## orthorhombic Sr6SnGeO2 (Imm2)
MACE-MPA-0 (machine-learned potential) results
V/N: 27 Å³/atom

## trigonal In3GaSe3S (P3m1), ε_biax = +1.5% in the (0001) plane
SevenNet-l3i5+D3(BJ) (machine-learned potential) results
V/N: 28 Å³/atom

## CsSnIBr2 (P4/mmm), -2% uniaxial strain along [110]
GGA-PBE results
V/N: 44 Å³/atom

## tetragonal MgGaAlSe4 (I-4), P = 4 GPa
r2SCAN+D4 results
V/N: 23 Å³/atom

## rhombohedral HfZr3O8 (R-3m)
MACE-MPA-0 (machine-learned potential) results
V/N: 11 Å³/atom

## tetragonal Pb2ZrNbO6 (P4/mmm), P4/mmm starting geometry
SevenNet-0 (machine-learned potential) results
V/N: 14 Å³/atom

## TaPtS2Se2 (P-3m1)
PBE+D3(BJ) results
V/N: 20 Å³/atom

## tetragonal GeSi5 (I-4m2), ε_biax = -1.5% in the (001) plane
GFN1-xTB (tight binding) results
V/N: 22 Å³/atom

## monoclinic SnSi7 (Cm), +3% [100] uniaxial strain
GFN1-xTB (tight binding) results
V/N: 23 Å³/atom

## body-centered cubic Pd
revPBE results
V/N: 16 Å³/atom
observed: Pd (Fm-3m): volume = 14.71 Å³/atom (diffraction)

## rhombohedral SrBaO2 (R-3m), P = 4 GPa
r²SCAN results
V/N: 18 Å³/atom

## tetragonal Ba2TiSnO6 (P4/mmm), P = 4 GPa
rigid-ion Morse (force field) results
V/N: 13 Å³/atom

## tetragonal Zn4SnSiO8 (I-4)
r²SCAN results
V/N: 12 Å³/atom

## CuGaS2 (Pmm2)
GGA-PBEsol results
V/N: 18 Å³/atom
observed: CuGaS2 (I-42d): volume = 18.75 Å³/atom (diffraction)

## Li6AsPO8 (P23)
vdW-DF results
V/N: 11 Å³/atom

## tetragonal CsAgF2 (P4/mmm)
r2SCAN+D3(BJ) results
V/N: 21 Å³/atom